Computed values

revTPSS gives Rb2Zn3(SeO3)4 (space group P21/c) a formation energy from the elements of -1.18 eV/atom.

RPBE predicts that cerussite (PbCO3) has a formation energy from the elements of -1.29 eV/atom. Measurements on it find a formation enthalpy of -700 kJ/mol (cerussite, 298 K).

r²SCAN predicts that NaB3O5 (space group P21/c) has a formation energy from the elements of -2.55 eV/atom. As measured, it has a formation enthalpy of -2299.1 kJ/mol, or -2.6476 eV/atom (monoclinic, 298 K).

r²SCAN+D3 gives cotunnite-type SnCl2 (space group Pnma) a formation energy from the elements of -1.20 eV/atom. As measured, it has a formation enthalpy of -325.1 kJ/mol (298 K).

LAK gives YB6 (space group Pm-3m) a formation energy from the elements of -0.43 eV/atom.

BLYP predicts that bytízite (Cu3SbSe3) has a formation energy from the elements of -0.14 eV/atom. In experiments on it, the formation enthalpy is -164 kJ/mol, or -0.2428 eV/atom (298 K, EMF).

rVV10 predicts that tetragonal CeC2 has a formation energy from the elements of -0.24 eV/atom. Experimentally, it has a formation enthalpy of -97.1 kJ/mol (tetragonal, 298 K).

r²SCAN+rVV10 predicts that Mn3Ta2O8 (space group I41/a) has a formation energy from the elements of -2.62 eV/atom.

optB88-vdW gives orthorhombic Ba3P3O10Cl (space group Pca21, #29) a formation energy from the elements of -2.89 eV/atom.

revPBE+D3 predicts that wurtzite AlN (space group P63mc) has a formation energy from the elements of -1.42 eV/atom. Experiment gives it a formation enthalpy of -318 kJ/mol (hexagonal, 298 K).

rVV10 gives Heusler Pd2MnSn a formation energy from the elements of -0.31 eV/atom.

BEEF-vdW predicts that chalcopyrite AgGaS2 has a formation energy from the elements of -0.53 eV/atom. In experiments on it, the formation enthalpy is -302.8 kJ/mol (298 K, EMF).

vdW-DF2 predicts that orthorhombic KV2O4(IO3)3 (space group Ima2, #46) has a formation energy from the elements of -1.35 eV/atom.

r²SCAN+D3 gives tetragonal TiRh a formation energy from the elements of -0.80 eV/atom. In experiments on TiRh (phase not stated), the formation enthalpy is -143 kJ/mol (calorimetry at 1400 K, high-temperature mixing calorimetry).

HSE06, corrected for spin-orbit coupling predicts that monoclinic Ga4SnS7 (space group Pc, #7) has a formation energy from the elements of -0.75 eV/atom.

GGA-PBEsol gives orthorhombic Ba3Dy2P4S16 (space group Pbcn, #60) a formation energy from the elements of -1.22 eV/atom.

SCAN gives Ag3PO4 (space group P-43n) a formation energy from the elements of -1.22 eV/atom. Experiment gives Ag3PO4 (P-43n) a formation enthalpy of -1005 kJ/mol, or -1.302 eV/atom (298 K).

HSE gives γ-Ag2WO4 (space group Fd-3m) a formation energy from the elements of -1.26 eV/atom. Experimentally, Ag2WO4 (phase not stated) has a formation enthalpy of -221.2 kcal/mol (298 K).

r²SCAN-L predicts that trigonal TlAgSe2 (space group P-31m, #162) has a formation energy from the elements of 0.03 eV/atom.

HSE gives monoclinic KBaB5O9 (space group P21/c, #14) a formation energy from the elements of -2.66 eV/atom.

revPBE+D3 predicts that hexagonal Cr2GaC (space group P63/mmc, #194) has a formation energy from the elements of -0.18 eV/atom.

vdW-DF3-opt2 predicts that cubic Tl3TaS4 (space group I-43m, #217) has a formation energy from the elements of -0.70 eV/atom.

B3LYP gives cubic NaClO3 (space group P213, #198) a formation energy from the elements of -0.60 eV/atom. Experiment gives NaClO3 (P213) a formation enthalpy of -365.8 kJ/mol (cubic).

rVV10 gives zircon-type TmPO4 a formation energy from the elements of -3.17 eV/atom. When TmPO4 (I41/amd) is measured, the formation enthalpy is -1965 kJ/mol (powder, 298.15 K, oxide-melt solution calorimetry).

r²SCAN+rVV10 predicts that rhombohedral ReCl3 (space group R-3m, #166) has a formation energy from the elements of -0.92 eV/atom. Measurements on it find a formation enthalpy of -264 kJ/mol (298 K).

AM05 predicts that Heusler Co2MnSi (space group Fm-3m, #225) has a formation energy from the elements of -0.49 eV/atom. Measurements on it find a formation enthalpy of -169.6 kJ/mol (powder, 298 K, high-temperature direct synthesis calorimetry).

GGA-PBE gives 1T-CrTe2 a formation energy from the elements of -0.19 eV/atom.

MS2 predicts that Na2Ga2GeS6 (space group Fdd2) has a formation energy from the elements of -0.90 eV/atom.

HSEsol predicts that cubic perovskite BaZrO3 has a formation energy from the elements of -3.52 eV/atom. As measured, it has a formation enthalpy of -1779.5 kJ/mol, or -3.6886 eV/atom (298 K).

revPBE gives orthorhombic Rb2CuVS4 (space group Fddd, #70) a formation energy from the elements of -1.02 eV/atom.

BLYP gives C14 ScOs2 a formation energy from the elements of -0.50 eV/atom.

vdW-DF2 predicts that rutile FeF2 has a formation energy from the elements of -2.29 eV/atom. As measured, it has a formation enthalpy of -711.3 kJ/mol (298 K).